Calculated properties

Ga2InP3 in Imm2, #44 | PBE | volume: 22.6 Å³ per atom
NbO4Y in P2/c, #13 | PET-MAD-S 1.6 (machine-learned potential) | volume: 12.2 Å³ per atom [expt.: NbO4Y (C2/c): volume 12.36 Å³/atom (diffraction)]
PbZnZr2O6 in P4/mmm | PBEsol | volume: 13.9 Å³ per atom
AsGaIn2Sb2 in P3m1, #156 | PBE | volume: 32.0 Å³ per atom